{"formula": "InSe", "sg": "R3m", "case": "sheet, 2 layers", "observed": "InSe (layered, R3m): electron affinity = 4.45 eV (few layers)", "xc": "PBE+D3", "electron affinity (EA) [eV]": 4.54}
{"formula": "ZrO2", "case": "(010) film, about 8 Å thick", "xc": "LDA", "electron affinity (EA) [eV]": 1.38}
{"formula": "1T-HfS2", "sg": "P-3m1", "case": "sheet, 2 layers", "xc": "LDA", "electron affinity (EA) [eV]": 5.47}
{"formula": "CdCl2-type magnesium chloride", "case": "atomically thin sheet, 2 monolayers", "xc": "r2SCAN+D4", "electron affinity (EA) [eV]": 1.76}
{"formula": "ReAg2Cl6", "sg": "R-3", "case": "sheet, 1 layer", "xc": "LDA", "electron affinity (EA) [eV]": 5.94}
{"formula": "AlGaSb2(11-20)", "sg": "R3m, No. 160", "case": "4.3 Å thick film", "xc": "HSEsol", "electron affinity (EA) [eV]": 3.63}
{"formula": "wurtzite indium antimonide(10-10)", "case": "8.0 Å thick film", "observed": "InSb (F-43m): electron affinity = 4.59 eV", "xc": "WC", "electron affinity (EA) [eV]": 3.79}
{"formula": "Bi5SbTe9", "sg": "Cm, No. 8", "case": "atomically thin sheet, 2 monolayers", "xc": "PBE0@PBE", "electron affinity (EA) [eV]": 3.98}
{"formula": "SnGeSi(100)", "sg": "C2/m, No. 12", "case": "18.7 Å slab, dangling bonds saturated with H", "xc": "PBEsol", "electron affinity (EA) [eV]": 4.08}
{"formula": "zinc-blende SnGe(110)", "case": "8.6 Å slab, dangling bonds saturated with H", "xc": "PBEsol", "electron affinity (EA) [eV]": 3.79}
{"formula": "Ga5NP3As", "sg": "Imm2", "case": "(100) surface, 7.5 Å film", "xc": "r2SCAN+D4", "electron affinity (EA) [eV]": 4.35}
{"formula": "Cd2SSe", "sg": "P3m1", "case": "(11-20) surface, 8.4 Å film", "xc": "HSE06@PBE", "electron affinity (EA) [eV]": 3.97}
{"formula": "wurtzite zinc oxide(10-10)", "case": "5.6 Å thick film", "observed": "electron affinity = 4.6 eV ((10-10) face)", "xc": "PW91", "electron affinity (EA) [eV]": 4.52}
{"formula": "SnGeO4(010)", "sg": "Cmmm, No. 65", "case": "13.3 Å thick film", "xc": "PBE+D3", "electron affinity (EA) [eV]": 6.59}
{"formula": "Ga6Se3Te2S", "case": "neutral Se vacancy defect (site 2 of 2) in a sheet, periodic cell with 36 atoms", "xc": "WC", "remark": "doubtful", "electron affinity (EA) [eV]": 4.60}
{"formula": "PbGeO4(010)", "sg": "Cmmm, No. 65", "case": "13.7 Å thick film", "xc": "r2SCAN", "electron affinity (EA) [eV]": 7.53}